monoclinic zinc tin oxide (ZnSnO₃) in P2/c, aluminum replacing tin, dopant: Al, 25%
functional: HSEsol
calculated max. energy gap near EF: 1.552 eV
calculated highest occupied to lowest unoccupied eigenvalue gap: 0.000 eV
expt.: ZnSnO3 (phase not stated): band gap = 3.5 eV (1e+20 carriers per cm³)

In2AlGaSe2Te2, sheet
functional: PET-OMAD-S (machine-learned potential)
remark: doubtful: the cell and its end members may not have kept one structure
E_mix (reference: InGaSeTe and InAlSeTe sheets of the same type): -2.776 meV atom⁻¹

orthorhombic PdAu₂In₃ intermetallic in Cmmm
functional: DFT (PBEsol)
average DOS within approximately ±0.4 eV of the Fermi level: 0.368 states/eV per atom

trigonal calcium aluminum germanide (CaAl₂Ge₂) in P-3m1, (10-11) slab, 9.7 Å thick film
functional: DFT (PBE)
remark: doubtful
average DOS within approximately ±0.2 eV of the Fermi level: 0.070 states/eV per atom

orthorhombic Ag₅PS₄Cl₂ in Amm2
functional: DFT (PBE)
calculated bandgap: 1.47 eV
expt.: band gap = 2.71 eV (powder, UV-vis-NIR diffuse reflectance)

AgPt3Au2 in C2, (100) surface, 4.6 Å film
functional: EAM (force field)
surface energy: 1.34 J m-2

monoclinic PtSnS₂Se₂ in P2/m, 2D slab, 2-layer
functional: DFT-LDA
E_vac − E_VBM: 6.05 eV

trigonal Cd₂SSe in P3m1
functional: PET-OMat-S+D3(BJ) (machine-learned potential)
atomic volume: 26.9 Å³/atom

Li3Sb in Fm-3m, (110) surface, 6.9 Å film
functional: HSE06@PBE
E_vac − E_VBM: 4.41 eV
expt.: Li3Sb (α, Na3As type, P63/mmc): ionisation energy = 3.9 eV (photoemissive threshold)

orthorhombic titanium gallium silicide (Ti₂GaSi) in Pmc2₁, (010) slab, 15.3 Å thick film
functional: DFT (PBEsol)
remark: doubtful: it includes the strain energy of another functional's geometry
surface energy: 2.42 J m-2

monoclinic Ti₄Hf₂C₃N₃ in Cm
functional: r2SCAN meta-GGA
average DOS within approximately ±0.4 eV of the Fermi level: 0.296 states/eV per atom

tetragonal CoNiAl₂ intermetallic in P4/mmm
functional: DFT (PBE)
atomic volume: 11.9 Å³/atom